Crystal & Symmetry & System & Theory & Remark & Highest zone-center phonon frequency [cm⁻¹] & measured \\
\hline
Mg2 Ni1 Sc2 & I4/mmm & +2% biaxial strain in the (001) plane, other dimensions held & HSE & without LO-TO splitting & 269 & - \\
Nb1 Ta2 W1 & F$\bar{4}$3m & - & r²SCAN & without LO-TO splitting & 213 & - \\
Be2 Mg2 Se1 Te3 & P$\bar{4}$m2 & - & vdW-DF3-opt1 & without LO-TO splitting & 484 & - \\
MgLuNS & P4/mmm & - & r²SCAN & without LO-TO splitting & 412 & - \\
Pd4ZnCuAl2 & Cmmm & - & HSE & without LO-TO splitting & 286 & - \\
MgIn2SnO6 & R3 & -0.5% uniaxial strain along [1-100] & r²SCAN & without LO-TO splitting & 638 & - \\
Cd2 Se4 Te1 Zn3 & Imm2 & - & r²SCAN & without LO-TO splitting & 219 & - \\
ordered Sr$_{1.75}$Ca$_{0.25}$P & R3m & - & HSE & without LO-TO splitting & 266 & - \\
NiAgIn4 & P4/mmm & at 1.5 GPa & r²SCAN & without LO-TO splitting & 195 & - \\
zirconium orthogermanate & C2/m & - & SevenNet-0 (machine-learned potential) & without LO-TO splitting & 879 & ZrGeO4 (I41/a): highest zone-centre phonon 802 cm⁻¹ (powder, Raman spectroscopy) \\
Nb1 Ni1 & P4/mmm & - & SOGGA11 & without LO-TO splitting & 207 & - \\
orthorhombic nickel monosilicide & Pnma & -1% biaxial strain in the (100) plane & PET-OMAD-S (machine-learned potential) & without LO-TO splitting & 416 & NiSi (Pnma): highest zone-centre phonon 398 cm⁻¹ (film, Raman scattering at room temperature) \\
Br5 Hf1 I1 Rb2 & I4mm & +1.5% shear strain between [110] and [001] & GGA-PBEsol & without LO-TO splitting & 198 & - \\
Ba2 Ge1 Hg1 & Fm$\bar{3}$m & on the lattice of Sr2HgGe & GGA-PBEsol & without LO-TO splitting & 130 & - \\
Ge1 Mo1 Si1 & I4mm & - & HSE & without LO-TO splitting & 376 & - \\
Al1 Mo1 Ta1 Ti1 & F$\bar{4}$3m & - & SOGGA & without LO-TO splitting & 335 & - \\
zinc aluminate spinel & - & -1% biaxial strain in the (001) plane & GGA-PBEsol & without LO-TO splitting & 763 & unstrained ZnAl2O4 (Fd-3m): highest zone-centre phonon 758 cm⁻¹ (single crystal, Raman) \\
TlPS2Se2 & P1 & - & GGA-PBEsol & without LO-TO splitting & 521 & - \\
Ba1 Fe2 N1 Si2 & I4/mmm & - & GGA-PBEsol & without LO-TO splitting & 889 & - \\
Cd1 In1 Rh2 & Fm$\bar{3}$m & - & HISS & without LO-TO splitting & 195 & - \\
Al1 Ca1 N3 Sr2 & P4/mmm & - & SevenNet-l3i5 (machine-learned potential) & without LO-TO splitting & 1020 & - \\
Na2AgAuSe2 & P-6m2 & - & GGA-PBEsol & without LO-TO splitting & 184 & - \\
Al1 Cu1 Ru2 & R$\bar{3}$m & - & PET-OMat-S (machine-learned potential) & without LO-TO splitting & 363 & - \\
K2PbSnSb2 & P3m1 & on the lattice of K2PbSnAs2 & GGA-PBEsol & without LO-TO splitting & 195 & - \\